{"formula": "AgCu5Ba3Li", "sg": "P2_1/m", "xc": "DFT (r2SCAN)", "calculated band gap [eV]": 0.00}
{"formula": "ReW2Ba2CsO12", "sg": "P2/c", "xc": "DFT (r2SCAN)", "calculated band gap [eV]": 3.73}
{"formula": "CaTi4Sn3O12", "sg": "I4mm", "xc": "hybrid DFT (HSE06)", "calculated band gap [eV]": 2.14}
{"formula": "LiCs2SiSe", "sg": "P-42m", "xc": "hybrid DFT (HSE06)", "calculated band gap [eV]": 2.08}
{"formula": "Ta2Hg2O7", "sg": "P3_121", "xc": "DFT (r2SCAN)", "calculated band gap [eV]": 1.35, "experiment": "Ta2Hg2O7 (Fd-3m): band gap = 1.8 eV (n-type electrode)"}
{"formula": "Ti5PtO12", "sg": "P2/c", "xc": "r²SCAN+U", "calculated band gap [eV]": 1.58}
{"formula": "Zr4U3P8", "sg": "R-3m", "xc": "DFT (r2SCAN)", "calculated band gap [eV]": 0.00}
{"formula": "RhSbSe", "sg": "P2_13", "xc": "hybrid DFT (HSE06)", "calculated band gap [eV]": 1.21}
{"formula": "Al4Si2C5", "sg": "P2_1/c", "xc": "HSEsol", "calculated band gap [eV]": 2.28}
{"formula": "Au2BaO4", "sg": "I4_1/a", "xc": "an optimally tuned hybrid with spin-orbit coupling", "calculated band gap [eV]": 3.11}
{"formula": "Sr5CuO9", "sg": "P2/c", "xc": "r²SCAN+U+rVV10", "calculated band gap [eV]": 1.77}
{"formula": "scheelite NbLaO4", "xc": "evGW0", "calculated band gap [eV]": 6.78, "experiment": "NbLaO4 (monoclinic fergusonite, C2/c): band gap = 4.35 eV (powder, UV-vis diffuse reflectance)"}
{"formula": "Cd3Hg2Se3S2", "sg": "C222", "xc": "r²SCAN+rVV10", "calculated band gap [eV]": 0.48}
{"formula": "Sr16Ca7AlTaW7O48", "sg": "P1", "xc": "r²SCANh", "calculated band gap [eV]": 4.14}
{"formula": "Al5Sc4YLa5SiO23N", "sg": "C2", "xc": "hybrid DFT (HSE06)", "calculated band gap [eV]": 3.61}
{"formula": "V5Rb3O14", "sg": "P31m", "xc": "hybrid DFT (HSE06)", "calculated band gap [eV]": 3.49}
{"formula": "Ni3B", "sg": "Pnma", "xc": "DFT (r2SCAN)", "calculated band gap [eV]": 0.00, "experiment": "band gap = 0 eV (a metal, no gap)"}
{"formula": "SnBaTeSe", "sg": "P4/nmm", "xc": "optB86b-vdW", "calculated band gap [eV]": 0.75}
{"formula": "Na3LiC4O8", "sg": "P-1", "xc": "hybrid DFT (HSE06)", "calculated band gap [eV]": 4.92}
{"formula": "MgKBO3", "sg": "P2_13", "xc": "hybrid DFT (HSE06)", "calculated band gap [eV]": 6.27}
{"formula": "HfCr2O8", "sg": "P-3m1", "xc": "DD-r²SCANH with spin-orbit coupling", "calculated band gap [eV]": 4.17}
{"formula": "PdSiSe3", "sg": "C2/m", "xc": "G0W0 with spin-orbit coupling", "calculated band gap [eV]": 2.00}
{"formula": "Mo3CuTe4", "sg": "P-1", "xc": "r²SCAN+rVV10", "calculated band gap [eV]": 0.00}
{"formula": "Dy9Nd6H4O15F11", "sg": "Cm", "xc": "hybrid DFT (HSE06)", "remark": "4f levels left out", "calculated band gap [eV]": 5.43}
{"formula": "IrAsTe", "sg": "P2_13", "xc": "G0W0 with spin-orbit coupling", "calculated band gap [eV]": 1.23}
{"formula": "NbLi8O6", "sg": "P-1", "xc": "hybrid DFT (HSE06)", "calculated band gap [eV]": 1.95}
{"formula": "TaNdO4", "sg": "P2_1/c", "xc": "PBE0", "remark": "4f levels left out", "calculated band gap [eV]": 6.01}
{"formula": "rock salt YO", "xc": "DFT (r2SCAN)", "calculated band gap [eV]": 0.00}
{"formula": "ordered Hf0.5Zr0.5O2", "sg": "Pc", "xc": "hybrid DFT (HSE06)", "calculated band gap [eV]": 5.66}
{"formula": "RuBa3O6", "sg": "P2_1/c", "xc": "hybrid DFT (HSE06)", "calculated band gap [eV]": 1.33}
{"formula": "Al3YO6", "sg": "C2/c", "xc": "hybrid DFT (HSE06)", "calculated band gap [eV]": 6.25}
{"formula": "Pd3Te", "sg": "I4/mmm", "xc": "DFT (r2SCAN)", "calculated band gap [eV]": 0.00, "experiment": "Pd3Te (phase not stated): band gap = 0 eV (a metal, no gap)"}